Within PBEsol, at 300 K with vibrations, ordered Zr₀.₅Ti₂.₅N₂ [C2/m, no. 12] is found to have a mean atomic volume at T = 300 K from the PBEsol functional with lattice vibrations of 11.77 Å3/atom.

Within PBEsol, at 300 K with vibrations, zircon (ZrSiO₄) is found to have a mean atomic volume at T = 300 K from the PBEsol functional with lattice vibrations of 10.98 Å3/atom. In experiments on it, the volume is 10.99 Å³/atom (diffraction).

Within PBEsol, at 300 K with vibrations, Th3P4-type Nd₃Te₄ is found to have a mean atomic volume at T = 300 K from the PBEsol functional with lattice vibrations of 29.96 Å3/atom. In experiments on it, the volume is 29.95 Å³/atom (diffraction).

LaNi₂P₂ [I4/mmm, no. 139] was studied in PBEsol, at 300 K with vibrations, where its mean atomic volume at T = 300 K from the PBEsol functional with lattice vibrations equals 15.15 Å3/atom. When it is measured, the volume is 15.47 Å³/atom (diffraction).

Ba₂NiO₆U [Fm-3m, no. 225] was studied in PBEsol, at 300 K with vibrations, where its mean atomic volume at T = 300 K from the PBEsol functional with lattice vibrations equals 14.23 Å3/atom.

Within PBEsol, at 300 K with vibrations, calcium ferrite-type magnesium aluminate is found to have a mean atomic volume at T = 300 K from the PBEsol functional with lattice vibrations of 8.74 Å3/atom. In the lab, MgAl2O4 (Fd-3m) shows a volume of 9.45 Å³/atom (diffraction).